DFT results

| Compound | Space group | System | Functional | Remark | Result | experiment |
|---|---|---|---|---|---|---|
| Hf₂SSe₂Te | P3m1 | - | r2SCAN+rVV10 | - | atomic volume 26.1 Å³ per atom | - |
| MgZnCdO3 | P1 | - | HSE06 | - | theoretical bandgap 2.49 eV | - |
| TiMg₂ | P6/mmm | - | MACE-MPA-0 (machine-learned potential) | - | elastic stiffness coefficient c44 28.77 GPa; Poisson's ratio from the Hill-averaged bulk and shear moduli 0.271; longitudinal sound velocity vl (polycrystalline) 6.657 km/s; transverse acoustic velocity vT in polycrystalline form 3.731 km/s; ΘD (elastic) 453.3 K | - |
| PdZnSb2 | P-3m1 | - | PBEsol | - | bulk modulus B 86 GPa | - |
| Ta₄NbVC₃ | P3m1 | - | r2SCAN | - | ρ_calc 12.44 g/cm^3; mean nearest-neighbor separation 2.159 Å; a-axis lattice constant 3.087 Å; lattice constant c 14.62 Å; mean distance between the vanadium site and the 3 closest atoms 2.077 Å | - |
| MgBeSn₂P₂As₂ | P1 | - | SG4 | - | ΔEf -0.18 eV/atom | - |
| BeCd₃Se₄ | R3m | - | r2SCAN | - | ΔEf -0.71 eV/atom | - |
| SrIrGe3 | I4mm | - | LDA | - | ΔEf -0.60 eV/atom | - |
| In₅PSb₄ | R3m | -1.5% biaxial strain in the (0001) plane | PBEsol | - | theoretical bandgap 0.00 eV | - |
| Ta₃MnRh₄ | I4/mmm | - | PBEsol | - | net magnetic moment μ 0.30 Bohr magnetons per atom | - |
| Ge₃S₂BrCl | Cm | - | HSE06 | - | theoretical minimum direct band gap 1.248 eV | - |
| AgHg2InSe3S | Cm | - | r2SCAN | - | atomic volume 27.9 Å³ per atom | - |
| Ti6PdPt | Pm-3 | +1.5% biaxial strain in the (110) plane | r2SCAN | - | lowest Γ-point phonon frequency excluding acoustic modes (imaginary reported as negative) 119.7 cm^-1 | - |
| Cs₂BrClF₄ | P2/m | - | LDA | - | atomic volume 23.6 Å³ per atom | - |
| ZnPt₂In | Pmm2 | +1% biaxial strain in the (010) plane | MACE-MPA-0 (machine-learned potential) | - | E(ε) − E(0) 1.760 meV per atom; avg. in-plane stress (+ = tension) 1.638 GPa | - |
| CaO₂ (calcium peroxide) | Immm | at 2.5 GPa | HSE06 | - | theoretical minimum direct band gap 4.625 eV | - |
| Mg4LaY | F-43m | -3% biaxial strain in the (110) plane | PBEsol | - | N(E) within ~0.2 eV of EF 1.016 states/eV per atom; E(ε) − E(0) 11.86 meV per atom; avg. in-plane stress (+ = tension) -2.515 GPa | - |
| SiO2 | Ibam | at 6 GPa | PET-MAD-S 1.6+D3(BJ) (machine-learned potential) | without LO-TO splitting | highest-frequency Γ mode without LO–TO splitting 1066 cm^-1 | SiO2 (P42/mnm) at ambient pressure: highest zone-centre phonon = 966.2 cm⁻¹ (Raman) |
| IrIn₂ | C2/m | - | MACE-MPA-0 (machine-learned potential) | - | Voigt–Reuss–Hill shear modulus 28.91 GPa; Hill-averaged Young's modulus 78.40 GPa; Poisson's ratio from the Hill-averaged bulk and shear moduli 0.356; longitudinal sound velocity vl (polycrystalline) 3.390 km/s; transverse acoustic velocity vT in polycrystalline form 1.604 km/s; ΘD (elastic) 195.4 K | - |
| Rb₃MoO₃F₃ | R3 | - | r2SCAN | - | atomic volume 19.0 Å³ per atom | - |
| Rb₄AuHCl₂ | P2/m | on the lattice of Cs4AuHCl2 | PBEsol | without LO-TO splitting | highest-frequency Γ mode without LO–TO splitting 330 cm^-1 | - |
| Co₄HfV₃ | Im3̄m | - | r2SCAN | - | N(E) within ~0.4 eV of EF 0.720 states/eV per atom; spin polarisation in the vicinity of the Fermi level 76.78 %; largest normal-mode wavenumber at the simulation cell's Brillouin-zone center 274.9 cm^-1; maximum atom-resolved spin moment 1.430 Bohr magnetons; mixing energy relative to CoV and CoHf in the Pm3̄m structure 67.01 meV per atom | - |
| SrRh₂B₂ | Fddd | - | r2SCAN | - | atomic volume 15.1 Å³ per atom | volume = 15.02 Å³/atom (diffraction) |
| In₂Al₃N₅ | I4̄m2 | - | PBEsol | - | theoretical minimum direct band gap 1.435 eV | - |
| orthorhombic lanthanum yttrium oxide | - | at 3 GPa | r2SCAN+D3(BJ)-ATM | without LO-TO splitting | highest-frequency Γ mode without LO–TO splitting 629 cm^-1 | - |
| Zr₃Pb | P6₃/mmc | - | PET-OMAD-S (machine-learned potential) | - | lowest Γ-point phonon frequency excluding acoustic modes (imaginary reported as negative) 53.24 cm^-1 | - |
| AlB2-type zirconium diboride | P6/mmm | -1% biaxial strain in the (10-10) plane | MACE-MPA-0 (machine-learned potential) | - | atomic volume 10.3 Å³ per atom | unstrained ZrB2 (P6/mmm): volume = 10.18 Å³/atom (diffraction) |
| ZnScZr2 | P4mm | on the lattice of MgScZr2 | r2SCAN | - | mean nearest-neighbor separation 3.075 Å; mean distance between the zinc site and the 12 closest atoms 3.094 Å | - |
| Ni3InSn2 | P6/mmm | - | PBEsol | - | atomic volume 16.8 Å³ per atom | - |
| Ca₂CuSi | Fm3̄m | - | HSE06 | - | ΔEf -0.23 eV/atom | - |
| V₄GaSnC₂ | P6̄m2 | - | r2SCAN-L | - | N(E) within ~0.2 eV of EF 0.661 states/eV per atom | - |
| Ga₃AlAs₄ | P3m1 | - | PET-OMAD-S (machine-learned potential) | - | atomic volume 22.8 Å³ per atom | - |